DFT results

[HSE] RaCaSe2 in R-3m: average volume per atom = 32.6 Å^3/atom
[HSE] F4 O2 Rb2 W1 in C2/m: average volume per atom = 17.5 Å^3/atom
[PET-OMAD-S+D3(BJ) (machine-learned potential)] Ga3AlAs4 (gallium aluminum arsenide) in R3m: average volume per atom = 22.1 Å^3/atom
[PET-OMat-S (machine-learned potential)] La2Ni2GeSi in P-6m2: average volume per atom = 20.9 Å^3/atom
[r2SCAN+SOC] intermetallic PdZn5 in P2/m: average volume per atom = 13.9 Å^3/atom
[r²SCAN] intermetallic Co6ZnGaPb4 in P6/mmm (remark: doubtful: the cell isn't fully relaxed): average volume per atom = 17.8 Å^3/atom
[HSE] TaV2C (tantalum vanadium carbide) in P6_3/mmc: average volume per atom = 12.5 Å^3/atom
[PET-OMat-S (machine-learned potential)] MgTi2Rh3 in P4/mmm: average volume per atom = 15.1 Å^3/atom
[GGA-PBEsol] InGaAlP3 (indium gallium aluminum phosphide) in Cc: average volume per atom = 21.8 Å^3/atom
[r²SCAN] Ba2PtAu in Amm2, at 1.5 GPa: average volume per atom = 30.5 Å^3/atom
[r2SCANh+SOC] CaSnS3 (calcium tin sulfide) in R-3c: average volume per atom = 22.9 Å^3/atom
[HSE] Ir3Ge (iridium germanide) in I4/mcm: average volume per atom = 14.1 Å^3/atom
[r²SCAN] C3 Ge5 in Cm, -1% biaxial strain in the (001) plane: average volume per atom = 14.3 Å^3/atom
[GFN1-xTB (tight binding)] Al2 B1 Ga1 P4 in Pmm2: average volume per atom = 19.1 Å^3/atom
[GGA-PBEsol] FeSi-type MnSi, +0.75% biaxial strain in the (001) plane: average volume per atom = 11.3 Å^3/atom; vs measured: unstrained MnSi (P213): volume = 11.84 Å³/atom (diffraction)
[BEEF-vdW] Br2 Co1 F2 K2 in C2/m: average volume per atom = 24.3 Å^3/atom
[HISS] BeCdSeTe in Pmm2, +1.5% biaxial strain in the (100) plane: average volume per atom = 25.6 Å^3/atom
[HSE] Rb2KAu3As2 in R-3m, at 2 GPa: average volume per atom = 28.3 Å^3/atom
[r2SCAN+rVV10] Cu3Au-type ZrPt3, +1.5% biaxial strain in the (001) plane: average volume per atom = 16.4 Å^3/atom; vs measured: unstrained ZrPt3 (Pm-3m): volume = 15.88 Å³/atom (diffraction)
[r2SCAN+D3(BJ)] Sr2Bi2O7 (strontium bismuth oxide) in Imma: average volume per atom = 15.0 Å^3/atom
[HSE03+SOC] NaBiZr2O6 (sodium bismuth zirconium oxide) in R3: average volume per atom = 13.7 Å^3/atom
[vdW-DF3-opt1] F2 H5 N1 in Imm2: average volume per atom = 8.4 Å^3/atom; vs measured: F2 H5 N1 (Pmna): volume = 7.87 Å³/atom (diffraction)
[GGA-PBEsol] ZnMoN2 (zinc molybdenum nitride) in P6_3/mmc, +1% biaxial strain in the (0001) plane: average volume per atom = 9.8 Å^3/atom
[r²SCAN] MgZn2S3 (magnesium zinc sulfide) in I-4m2, at 3 GPa: average volume per atom = 19.8 Å^3/atom